[r2SCAN] GaMg3Sn4 (space group Pmmm), (001) biaxial strain, ε = +0.5%: cell length a = 4.332 angstrom, unit cell dimension b = 4.525 angstrom, lattice constant c = 9.522 angstrom, mass density = 5.493 g/cc, avg. NN distance r_NN = 3.133 angstrom, shortest Ga–neighbor distance in the first coordination shell = 3.132 angstrom
[optB88-vdW] HfZrTiSe6 (space group P312) (remark: doubtful: it includes the strain energy of another functional's geometry): formation energy from the elements = -1.4 eV per atom
[MACE-MPA-0 (machine-learned potential)] Cd2O3Sn (space group P-3m1) (remark: without LO-TO splitting): highest Γ-point phonon frequency = 395 cm-1
[HSE06+D3(BJ)] Nb2S3Se3Ta (space group P3m1): theoretical E_gap = 0.0 eV
[MS-PBEl] CuRhTi (space group Cmcm): DOS within ~0.2 eV of E_F = 0.408 states/eV per atom
[r2SCAN] HgPb4S5 (space group R-3m): cell length a = 4.174 angstrom, lattice constant c = 50.60 angstrom, mass density = 7.765 g/cc, avg. NN distance r_NN = 2.927 angstrom
[PBEsol] CdSn2Te3 (space group C2/c): DOS within ~0.4 eV of E_F = 0.214 states/eV per atom
[PET-MAD-S 1.6 (machine-learned potential)] TaRh2Al (space group P4/mmm): bulk modulus = 204 GPa
[r2SCAN] Nb3GeO6 (space group P6322), -0.8% biaxial strain in the (0001) plane: theoretical E_gap = 0.0 eV
[HSE06] Hf7N4Ta (space group P3m1), (0001) biaxial strain, ε = +0.8%: theoretical E_gap = 0.0 eV
[r2SCAN+rVV10] Mg3In2O6 (space group R3m): formation energy from the elements = -2.4 eV per atom
[HSE06] CuInTe2 (space group Pmn21), -3% biaxial strain in the (001) plane: volume = 30 A^3/atom [measured: unstrained CuInTe2 (I-42d): volume = 29.33 Å³/atom (diffraction)]
[r2SCAN] AlGeLaPt (space group Cmcm): formation energy from the elements = -1.1 eV per atom
[r2SCAN] Au3SbY4 (space group I4/mmm): min. optical phonon freq. at Γ (imag. as negative) = 17.30 cm-1
[PBEsol] NaCl-type CCr, (001) biaxial strain, ε = -3%: volume = 8 A^3/atom
[LDA] Mn4PdPtNi4 (space group P4/m): DOS within ~0.2 eV of E_F = 0.836 states/eV per atom, spin polarization near the Fermi level = 26.65 %, maximum spin magnetic moment on a single atom = 3.191 Bohr magnetons, magnetocrystalline anisotropy energy (positive for an easy axis) = 0.062 meV per atom, E_MCA/V (easy axis positive) = 0.833 MJ/m³, orbital moment of the most magnetic element = 0.029 Bohr magnetons
[HSE06+D3] Ga5In3S3Se5 (space group P3m1): theoretical min. direct gap = 1.731 eV
[HSE06] Fe3GeTe2 (space group P63/mmc): theoretical E_gap = 0.0 eV
[MN15] Al4Ga2LuP7 (space group Imm2): theoretical min. direct gap = 3.311 eV
[r2SCAN] Tl2Ag2SeS (space group I-4m2): formation energy from the elements = -0.3 eV per atom
[MS2] wurtzite HgSe: total energy with respect to the NaCl-type structure = -101.0 meV per atom
[r2SCAN+D3(BJ)] AlNi5Se2 (space group I4/mmm), (001) biaxial strain, ε = +2.25%: volume = 14 A^3/atom
[PBEsol] Bi2GeHg (space group I-42d): volume = 34 A^3/atom
[PBEsol] Cd3Ni2Zr (space group P6/mmm): volume = 17 A^3/atom